DFT results

[PET-MAD-S 1.6 (machine-learned potential)] CuCoOSe (No. 160): lowest q = 0 optical phonon frequency ν_opt (minus sign if imaginary) = 98.80 1/cm
[DFT-PBE] Fe5Co4Pd (No. 123) (remark: doubtful): density of states within about 0.2 eV of the Fermi energy = 0.722 states/eV per atom
[DFT-PBEsol] SnCdTe2, sheet: electron effective mass = 0.30 m₀
[DFT-PBEsol] HfO2 (hafnium(IV) oxide) (No. 137), uniaxially strained by -2% along [001]: lowest q = 0 optical phonon frequency ν_opt (minus sign if imaginary) = 107.3 1/cm
[Tersoff (force field)] hexagonal-diamond germanium, +4.5% [1-100]/[0001] shear strain (remark: without LO-TO splitting): highest Γ-point phonon frequency = 339 1/cm [measured: unstrained Ge (4-layer polytype, P63/mmc): highest zone-centre phonon 299 cm⁻¹ (powder, Raman)]
[DFT-r2SCAN] YScInN3 (I4mm), -2% biaxial strain in the (100) plane: unit-cell edge length c = 13.77 Å, calculated density = 6.380 g cm⁻³, average distance from each atom to its closest neighbor = 2.235 Å, distance from nitrogen to the closest atom in its first coordination shell = 2.195 Å, d_max from N to its first coordination shell = 2.432 Å, (100) out-of-plane strain = 1.183 %
[DFT-PBE] Ta2NbSi6 (C222), +1.2% uniaxial strain along [010]: V/N = 14.8 Å3/atom
[EAM (force field)] B2 AlNi (Pm-3m), +4.5% biaxial strain in the (111) plane, other dimensions held: strain energy per atom = 50.20 meV atom⁻¹, mean in-plane stress (negative in compression) = 14.09 GPa
[PBE+U] Mn5Sb3O14 (No. 157): lattice parameter a = 8.874 Å, unit-cell edge length c = 4.872 Å
[PBE+D3(BJ)] NbW2MoS8 (No. 44) (remark: doubtful: the average over energy may be far from the value at the Fermi level itself, and can even change the other way): density of states within about 0.4 eV of the Fermi energy = 0.241 states/eV per atom
[DFT-PBEsol] Fe3Ni2 (No. 69), biaxially strained by +1% in the (001) plane, cell otherwise fixed: average distance from each atom to its closest neighbor = 2.412 Å, distance from iron to the closest atom in its first coordination shell = 2.408 Å, d_max from Fe to its first coordination shell = 3.074 Å
[SevenNet-l3i5 (machine-learned potential)] SnSi3 (Pm), on the lattice of GeSi3: lowest q = 0 optical phonon frequency ν_opt (minus sign if imaginary) = 45.06 1/cm